DFT results

Within MS2, 1T-stannic selenide [P3̄m1, trigonal] is found to have a calculated smallest direct gap of 1.212 eV. Experiment gives SnSe2 (P-3m1) a smallest direct gap of 1.62 eV (optical measurement).